Calculated properties

Task: estimate the EAM (force field) result for CoPtNi (space group P3m1, #156).
Answer: V/N 12.2 A^3/atom

Task: estimate the GGA-PBEsol result for galena (PbS) ((110) biaxial strain, ε = -0.5%).
Answer: V/N 25.5 A^3/atom
As measured, unstrained PbS (Fm-3m) has a volume of 26.06 Å³/atom (250 K, diffraction).

Q: What does PET-OMAD-S (machine-learned potential) give for kesterite Cu$_{2}$ZnGeTe$_{4}$ (+1% uniaxial strain parallel to [001])?
A: The V/N is 26.8 A^3/atom.

Q: What does SCAN give for YLuAl2O6 (space group P-3m1)?
A: The V/N is 11.5 A^3/atom.

Q: What does r²SCAN give for CaLaGeSn (space group Amm2)?
A: The V/N is 28.6 A^3/atom.

Task: estimate the GGA-PBEsol result for SrAgAs (space group P63/mmc).
Answer: V/N 24.1 A^3/atom
Measurements on SrAgAs (P63/mmc) find a volume of 24.55 Å³/atom (diffraction).

Q: What does vdW-DF2 give for SrSc$_{2}$S$_{3}$O (space group Cmc2$_{1}$, #36) ((001) biaxial strain, ε = +2.25%)?
A: The V/N is 21.3 A^3/atom.

Q: What does rev-vdW-DF2 give for HfZr$_{2}$S$_{2}$Te$_{4}$ (space group Cm, #8) ((001) biaxial strain, ε = -1.2%)?
A: The V/N is 27.3 A^3/atom.

Task: estimate the r2SCAN+rVV10 result for C$_{2}$H$_{8}$N$_{6}$NiS$_{2}$ (space group P2$_{1}$/c, #14) (at 1 GPa).
Answer: V/N 9.3 A^3/atom
Experimentally, C2H8N6NiS2 (P21/c) at ambient pressure has a volume of 10.35 Å³/atom (293 K, diffraction).

Task: estimate the HSE result for Cd$_{4}$In$_{2}$AsPN$_{8}$ (space group Pm, #6).
Answer: V/N 13.9 A^3/atom

Task: estimate the GGA-PBEsol result for bcc Mg.
Answer: V/N 22.4 A^3/atom
Experimentally, Mg (P63/mmc) has a volume of 23.79 Å³/atom (diffraction).

Task: estimate the r²SCAN result for PbSi$_{5}$Ge$_{6}$ (space group P3m1, #156).
Answer: V/N 22.8 A^3/atom

Task: estimate the GGA-PBEsol result for PbTe$_{2}$ (space group Pa-3, #205).
Answer: V/N 37.0 A^3/atom

Task: estimate the GGA-PBEsol result for Pt$_{2}$Cu$_{2}$Mn (space group R-3m, #166) (remark: not the ground state).
Answer: V/N 13.4 A^3/atom

Task: estimate the r²SCAN result for brownmillerite Sr$_{2}$In$_{2}$O$_{5}$ (-0.5% uniaxial strain parallel to [010]).
Answer: V/N 15.7 A^3/atom
Experimentally, unstrained Sr2In2O5 (Ima2) has a volume of 15.46 Å³/atom (diffraction).

Task: estimate the GGA-PBEsol result for MgFe$_{2}$TaO$_{6}$ (space group R3, #146) (remark: not the ground state).
Answer: V/N 10.7 A^3/atom

Q: What does GGA-PBEsol give for ordered Ta$_{0.5}$Nb$_{0.5}$Au$_{4}$Ag (space group P4/mmm, #123) (+1.5% uniaxial strain parallel to [001])?
A: The V/N is 16.9 A^3/atom.

Task: estimate the MACE-MPA-0 (machine-learned potential) result for RuNi$_{6}$Cu (space group P4/mmm, #123).
Answer: V/N 11.5 A^3/atom

Task: estimate the GGA-PBEsol result for BaSrAgBi (space group F-43m, #216).
Answer: V/N 33.3 A^3/atom

Task: estimate the GGA-PBEsol result for BaCaTaNbO6 (space group F-43m).
Answer: V/N 13.1 A^3/atom

Task: estimate the r2SCAN+D3(BJ) result for C$_{6}$H$_{4}$S$_{4}$ (space group P2$_{1}$/c, #14) (at 3 GPa).
Answer: V/N 11.7 A^3/atom
When C6H4S4 (P21/c) at ambient pressure is measured, the volume is 13.96 Å³/atom (150 K, diffraction).

Q: What does PET-MAD-S 1.6 (machine-learned potential) give for Zn$_{4}$Sb$_{2}$S (space group I4/mmm, #139)?
A: The V/N is 22.3 A^3/atom.

Task: estimate the rSCAN result for Cs$_{3}$TaS$_{4}$ (space group I-42m, #121).
Answer: V/N 45.8 A^3/atom
Experiment gives Cs3TaS4 (Pnma) a volume of 35.46 Å³/atom (153 K, diffraction).

Task: estimate the EAM (force field) result for CuCoPtPd (space group Pmmm).
Answer: V/N 12.9 A^3/atom

Q: What does HSE give for Mn$_{2}$Al (space group I4/mmm, #139) ((110) biaxial strain, ε = -1%)?
A: The V/N is 11.0 A^3/atom.

Q: What does PET-OMAD-S+D3(BJ) (machine-learned potential) give for C$_{10}$H$_{10}$F$_{6}$IN$_{2}$P (space group C2/m, #12) ((100) biaxial strain, ε = -1.5%)?
A: The V/N is 11.3 A^3/atom.
Experiment gives unstrained C10H10F6IN2P (C2/m) a volume of 12.43 Å³/atom (170 K, diffraction).

Task: estimate the HSE06+D3(BJ) result for C$_{4}$N$_{5}$S$_{3}$ (space group P-1, #2) (at 4.5 GPa).
Answer: V/N 11.4 A^3/atom
Experiment gives C4N5S3 (P21/c) at ambient pressure a volume of 13.66 Å³/atom (293 K, diffraction).

Q: What does optB88-vdW give for CsHg (space group Pm-3m, #221)?
A: The V/N is 47.0 A^3/atom.

Task: estimate the PET-OMat-S (machine-learned potential) result for PdCo2PtSn2 (space group P3m1).
Answer: V/N 15.9 A^3/atom

Q: What does WC give for BaPd$_{2}$As$_{2}$ (space group C2/m, #12) (at 3 GPa)?
A: The V/N is 20.3 A^3/atom.

Q: What does GGA-PBEsol give for K$_{2}$NaGeOF$_{5}$ (space group I4mm, #107) ((110) biaxial strain, ε = +2.25%)?
A: The V/N is 14.5 A^3/atom.

Task: estimate the GGA-PBEsol result for Ga4Al4Sb5As3 (space group P3m1).
Answer: V/N 26.6 A^3/atom